Simulation summary

Compound & Space group & Case & Method & Remark & Result & expt. \\
\hline
C3 Ta1 V1 W1 & P3m1, no. 156 & (11-20) slab, 9.2 Å film & DFT-PBEsol & - & mean density of states in a window of roughly ±0.2 eV centred on EF 0.453 states/eV per atom & - \\
C2 Te1 Y4 & R-3m, no. 166 & - & DFT-HSE06 & - & mean density of states in a window of roughly ±0.2 eV centred on EF 0.384 states/eV per atom & - \\
Sc6MnAs2 & - & (10-10) film, about 12 Å thick (on the ordered crystal's own axes), with Hf for the outermost Sc & DFT-HSE06 & - & mean density of states in a window of roughly ±0.2 eV centred on EF 0.348 states/eV per atom; spin polarization P close to the Fermi level 2.00 %; maximum atom-resolved spin moment 3.321 μ_B & - \\
PdF4 & Cmce & - & rVV10 & - & mean density of states in a window of roughly ±0.2 eV centred on EF 0.709 states/eV per atom & - \\
Cu1 Gd2 O4 & I4/mmm, no. 139 & (100) slab, 3.9 Å film & DFT-PBEsol & - & mean density of states in a window of roughly ±0.2 eV centred on EF 0.232 states/eV per atom; maximum atom-resolved spin moment 6.707 μ_B & - \\
Bi2 Ca6 Pd1 & P-62m, no. 189 & (10-10) slab, 21.7 Å film & BEEF-vdW & - & mean density of states in a window of roughly ±0.2 eV centred on EF 0.638 states/eV per atom & - \\
Fe7 Ni2 & - & (0001)-oriented slab, about 7 Å thick ({111} on the underlying cubic axes) & HISS & - & mean density of states in a window of roughly ±0.2 eV centred on EF 0.220 states/eV per atom; spin polarization P close to the Fermi level 8.30 %; maximum atom-resolved spin moment 3.309 μ_B & - \\
BaLaAu4 & P6/mmm & - & SOGGA & - & mean density of states in a window of roughly ±0.2 eV centred on EF 0.595 states/eV per atom & - \\
La2GaAl5 & Amm2 & (010) surface, 13.2 Å film & rev-vdW-DF2 & doubtful & mean density of states in a window of roughly ±0.2 eV centred on EF 0.522 states/eV per atom & - \\
Ni3 Pd1 & R-3m, no. 166 & (10-10) slab, 4.4 Å film & DFT-PBEsol & - & mean density of states in a window of roughly ±0.2 eV centred on EF 1.831 states/eV per atom; spin polarization P close to the Fermi level -79.18 %; maximum atom-resolved spin moment 0.868 μ_B & - \\
V2 W7 & P-3m1, no. 164 & (10-10) slab, 3.8 Å film & DFT-HSE06 & doubtful & mean density of states in a window of roughly ±0.2 eV centred on EF 0.731 states/eV per atom & - \\
HfZrCN & P3m1 & (11-20) surface, 4.8 Å film & AM05 & - & mean density of states in a window of roughly ±0.2 eV centred on EF 0.567 states/eV per atom & - \\
Al1 Ca1 Pd1 Si2 & I-4m2, no. 119 & (100) slab, 8.1 Å film & N12 & doubtful & mean density of states in a window of roughly ±0.2 eV centred on EF 0.319 states/eV per atom & - \\
Nb1 Sn1 Y1 & P4/nmm, no. 129 & (100) slab, 6.2 Å film & r2SCAN+rVV10 & doubtful & mean density of states in a window of roughly ±0.2 eV centred on EF 1.166 states/eV per atom & - \\
Al3 Ni1 Pt1 & P3m1, no. 156 & (11-20) slab, 8.2 Å film & DFT-r2SCAN & - & mean density of states in a window of roughly ±0.2 eV centred on EF 0.342 states/eV per atom & - \\
MgZn2-type KAg2 & - & (10-10) slab, 5.0 Å film & r2SCAN+D3(BJ)-ATM & doubtful & mean density of states in a window of roughly ±0.2 eV centred on EF 0.310 states/eV per atom & - \\
In5 Ti2 & P4/mbm, no. 127 & (100) slab, 5.0 Å film & v2-sregTM & - & mean density of states in a window of roughly ±0.2 eV centred on EF 1.456 states/eV per atom & - \\
Ag1 Au6 Ba2 Zn1 & C2/m, no. 12 & (010) slab, 6.9 Å film & DFT-r2SCAN & doubtful & mean density of states in a window of roughly ±0.2 eV centred on EF 0.287 states/eV per atom & - \\
Fe1 Rb1 S2 & C2/c, no. 15 & - & DFT-r2SCAN & - & mean density of states in a window of roughly ±0.2 eV centred on EF 0.394 states/eV per atom; spin polarization P close to the Fermi level 94.53 %; maximum atom-resolved spin moment 2.493 μ_B & ordered moment = 1.8 μB (powder, for Fe, neutron diffraction) \\
Ru1 Ta1 & - & (010)-oriented slab, about 10 Å thick, with Cu for the outermost Ru & mBEEF & - & mean density of states in a window of roughly ±0.2 eV centred on EF 0.784 states/eV per atom & - \\
La1 Pd1 Sn2 & Cmcm, no. 63 & (001) slab, 9.3 Å film & DFT-HSE06 & - & mean density of states in a window of roughly ±0.2 eV centred on EF 0.433 states/eV per atom & - \\
HfZr2 & Cmcm & (001) surface, 10.1 Å film & DFT-PBEsol & - & mean density of states in a window of roughly ±0.2 eV centred on EF 1.423 states/eV per atom & - \\
CuAuSn & I4/mmm & (100) surface, 6.1 Å film & DFT-r2SCAN & doubtful & mean density of states in a window of roughly ±0.2 eV centred on EF 0.349 states/eV per atom & - \\
Rh3 Sn1 & Pm-3m, no. 221 & (111) slab, 4.5 Å film & DFT-HSE06 & - & mean density of states in a window of roughly ±0.2 eV centred on EF 0.462 states/eV per atom & - \\